Computed values

We ran rev-vdW-DF2 on ZnPbS2 (P4mm) (at 3 GPa) (remark: doubtful) and found that its density of states within about 0.2 eV of the Fermi level is 0.139 states/eV per atom.

When NaCl-type SY is calculated with PBEsol, the energy of formation is -2.17 eV per atom.

When CdPbSe2 (R-3m, no. 166) is calculated with PBEsol, the shear modulus (Hill average) is 24.78 GPa, the Young's modulus (Hill average) is 65.67 GPa, the elastic constant C11 is 94.17 GPa, the elastic constant C12 is 45.87 GPa and the elastic constant C13 is 49.08 GPa.

We ran PBEsol on O5TaV (Cm, no. 8) and found that its volume is 12.9 Å³ per atom. In the lab, O5TaV (Pnma) shows a volume of 16.19 Å³/atom (diffraction).

We ran HSE06@PBE on cubic perovskite F3KMg (+0.5% biaxial strain in the (110) plane) and found that its calculated band gap is 9.14 eV.

When tetragonal PbTiO3 (P4mm) is calculated with LDA (remark: doubtful: it relaxed to a cell whose proportions differ from the given one's by over 8%), the energy of formation is -2.62 eV per atom. Experiment gives it a formation enthalpy of -1145.2 kJ/mol (tetragonal, 298 K).

When Mn2NiO6Sr (C2/m, no. 12) is calculated with r2SCAN, the calculated gap between filled and empty bands at the mesh's k-points, which can be wider than the band gap (0 if under 0.1 eV) is 0.00 eV.

When CaO2SeTi (P4/mmm, no. 123) is calculated with MACE-MPA-0 (machine-learned potential), the lowest optical phonon at the zone centre (negative if imaginary) is -288.4 cm⁻¹.

We ran LDA (VWN) on rutile F2Zn and found that its mean electron mass is 0.42 electron masses.

We ran PBE+D3(BJ) on Nb2ReS8W (P3m1, no. 156) and found that its energy of formation is -0.93 eV per atom.

When PbSi3Ge4 (Amm2) is calculated with PET-OMat-S+D3(BJ) (machine-learned potential), the energy of formation is 0.17 eV per atom.

We ran PBEsol on Co12TaTiW2 (Amm2, no. 38) (-1.5% biaxial strain in the (001) plane) (remark: doubtful) and found that its energy relative to the unstrained cell is 9.620 meV/atom.

We ran PBE on rhombohedral BiFeO3 (+0.8% uniaxial strain along [0001]) (remark: not the ground state) and found that its volume is 12.5 Å³ per atom. As measured, unstrained BiFeO3 (R3c) has a volume of 12.47 Å³/atom (295 K, diffraction).

We ran rev-vdW-DF2 on CaTiFe4 (F-43m) (remark: doubtful: it includes the strain energy of another functional's geometry) and found that its energy of formation is 0.02 eV per atom.

When HMnMo (P3m1, no. 156) is calculated with PBE, the density of states within about 0.2 eV of the Fermi level is 0.736 states/eV per atom and the mean Fermi velocity is 2.867 10⁵ m/s.

We ran r2SCAN on La2O6PbTi (R32, no. 155) (at 6 GPa) and found that its hole mass (harmonic mean over directions) is 1.984 m_e.

When Co2NiSi6 (P-3m1, no. 164) (at 8 GPa) is calculated with PBEsol, the density of states within about 0.2 eV of the Fermi level is 0.210 states/eV per atom.

When O5SbTa (I4mm, no. 107) is calculated with PET-OMat-S (machine-learned potential), the volume is 18.9 Å³ per atom.

We ran PBEsol on willemite-II N4Si3 (at 8 GPa) and found that its static permittivity is 9.5. As measured, N4Si3 (phase not stated) at ambient pressure has a static permittivity of 7 (298 K).

We ran PBE+D3(BJ) on ordered Mo0.75W0.25S1.25Se0.75 (P3m1, no. 156) (-0.8% biaxial strain in the (0001) plane) and found that its volume is 17.9 Å³ per atom.

When Cl2Co2Se5Sr3 (I4/mmm, no. 139) is calculated with rev-vdW-DF2, the density of states within about 0.4 eV of the Fermi level is 0.581 states/eV per atom.

When an ultrathin sheet of Br5ClGeMg is calculated with HSE06@PBE, the calculated smallest direct gap is 2.815 eV.

We ran PET-OMat-S (machine-learned potential) on As3Hg4Rb (P4/mmm, no. 123) (remark: doubtful: it relaxed to a cell whose proportions differ from the given one's by over 8%) and found that its elastic constant C44 is 5.56 GPa, its Poisson's ratio (Hill average) is 0.407, its longitudinal speed of sound in a polycrystal is 2.153 km/s, its transverse speed of sound in a polycrystal is 0.851 km/s and its elastic Debye temperature is 94.84 K.

We ran r2SCAN on A-type Lu2O3 (P-3m1, no. 164) (remark: doubtful: it includes the strain energy of another functional's geometry) and found that its energy of formation is -3.81 eV per atom. Measurements on Lu2O3 (Ia-3) find a formation enthalpy of -452.8 kcal/mol (298 K, combustion calorimetry).